Calculated properties

We ran DFT-r2SCAN on O1 Pb1 S26 Zn26 (space group #1) and found that its net magnetic moment μ is 0.00 μ_B/atom.
When yttrium aluminum carbide (Y₂Al₂C₃) (space group #166) is calculated with DFT-r2SCAN, the volume per atom is 13.9 Å³ per atom.
We ran PBEsol on Si: silicon with 2 B added and 3 Si removed, in charge state −2, structure 50c876 and found that its E − E_start is -0.29 eV.
We ran HSE with exact exchange tuned to Koopmans' condition for each design on a hole in zircon HfSiO4 and found that its polaron self-trapping energy is 0.445 eV, its migration barrier is 0.120 eV, its optical ionization energy is 1.95 eV and its energy left behind after the hole's departure is 0.000 eV.
We ran DFT-r2SCAN on dysprosium iridium silicide (DyIrSi₃) (space group #107) and found that its crystallographic density D_x is 8.60 g cm⁻³, its energy relative to competing phases is 2 meV/atom and its density of states at the Fermi level is 0.25 per eV per atom.
We ran band alignment (HSE06, as a correction to r2SCAN) on a (001)-oriented surface of lutetium orthotantalate (LuTaO₄) (space group #88) (against: SiC) and found that its HSE06 electron injection barrier from cubic SiC is 1.65 eV, its valence-band discontinuity ΔE_v seen by holes from cubic SiC (HSE06 hybrid functional) is 2.17 eV and its HSE06 minimum band offset with respect to cubic SiC is 1.65 eV.
We ran r2SCAN+rVV10 on lanthanum cobalt carbide (LaCoC) (space group #63) and found that its ΔE_f is -0.12 eV per atom.
When CoNiGa2 (space group Fm-3m) is calculated with DFT-r2SCAN, the largest atom-resolved magnetic moment is 1.18 Bohr magnetons, the saturation magnetisation μ_0M_s is 0.33 T, the abs(P(E_F)) is 23 % and the FM stabilisation energy against the most favourable competing order is 35 meV per magnetic atom.
We ran r2SCAN+rVV10 on Ba3Nb8O13 (space group Cmmm) and found that its net magnetic moment μ is 0.00 μ_B/atom.
When a (001)-oriented surface of lanthanum ruthenium silicide (LaRuSi) (space group #129) is calculated with DFT-PBE, the workfunction is 2.30 eV.
When lithium magnesium orthophosphate (LiMgPO₄) (space group #63) is calculated with DFT-r2SCAN, the volume per atom is 9.7 Å³ per atom. In the lab, LiMgPO4 (Pnma) shows a volume of 10.05 Å³/atom (diffraction).
We ran LDA on H in Cu containing 500 ppm of vacancies at 280 °C and found that its migration barrier ΔE_m is 0.406 eV, its trap binding energy E_b is 0.317 eV and its log₁₀[D_app/(m² s⁻¹)] is -10.55.